Calculated properties

## La2TiRuO6 (P4/mmm)
WC results
volume: 12 A^3/atom

## ZrNi6Si6 (P6/mmm)
DFT (r2SCAN) results
volume: 12 A^3/atom

## PtPdTe4 (No. 14), -1.2% uniaxial strain along [001]
DFT (LDA) results
volume: 24 A^3/atom

## SrAl2TiO6 (No. 44), -3% biaxial strain in the (010) plane
rigid-ion Morse (force field) results
volume: 10 A^3/atom

## Mo2Rh (No. 225)
DFT (PBE) results
volume: 18 A^3/atom

## CuZr (No. 63), +3% biaxial strain in the (100) plane
DFT (PBEsol) results
volume: 17 A^3/atom

## ScAg2In (No. 225)
WC results
volume: 19 A^3/atom
expt.: volume = 18.97 Å³/atom (diffraction)

## ordered InTe0.5Se0.25S0.25 (No. 156), -4.5% biaxial strain in the (0001) plane
PBE+D3(BJ) results
volume: 30 A^3/atom

## SnZn3Se4 (P4/mmm)
rev-vdW-DF2 results
volume: 22 A^3/atom

## ordered Mg0.4Cd0.6O (No. 160)
SevenNet-0+D3(BJ) (machine-learned potential) results
volume: 15 A^3/atom

## ScLaBiFeO6 (No. 146), +0.75% uniaxial strain along [0001]
DFT (r2SCAN) results
remark: not the ground state
volume: 13 A^3/atom

## In6AlP4As3 (No. 160), +0.5% uniaxial strain along [0001]
DFT (LDA) results
volume: 26 A^3/atom

## ordered Mg0.75Zn0.25Te (No. 65)
PET-MAD-S 1.6 (machine-learned potential) results
volume: 26 A^3/atom

## TiO2 (titanium dioxide) (No. 180)
DFT (PBEsol) results
volume: 20 A^3/atom
expt.: TiO2 (P42/mnm): volume = 10.38 Å³/atom (diffraction)

## Cd5HgS3Se3 (No. 156)
MACE-MPA-0 (machine-learned potential) results
volume: 28 A^3/atom

## BiSbSeTe2 (R3m)
PBE+D3(BJ) results
volume: 31 A^3/atom

## RuO2 (ruthenium dioxide) (No. 136)
MACE-MPA-0 (machine-learned potential) results
volume: 11 A^3/atom
expt.: volume = 10.46 Å³/atom (diffraction)

## Cd3Se2Te (Cmc21), -2% biaxial strain in the (010) plane
DFT (PBEsol) results
volume: 29 A^3/atom

## Cs4SnS4 (No. 215), +0.75% uniaxial strain along [110]
DFT (PBE) results
volume: 40 A^3/atom

## PbB2CGe (Ima2), at 6 GPa
DFT (PBEsol) results
volume: 15 A^3/atom

## ZrNbC2 (R-3m)
PET-OMAD-S (machine-learned potential) results
volume: 12 A^3/atom

## Tl2SnCl6 (thallium hexachlorostannate) (No. 225)
optB88-vdW results
volume: 28 A^3/atom
expt.: volume = 27.53 Å³/atom (diffraction)

## IrNiGeSi (No. 6), -2.25% biaxial strain in the (001) plane
rev-vdW-DF2 results
volume: 14 A^3/atom

## ZrNbW2N4 (No. 25), -1% biaxial strain in the (001) plane
DFT (r2SCAN) results
volume: 11 A^3/atom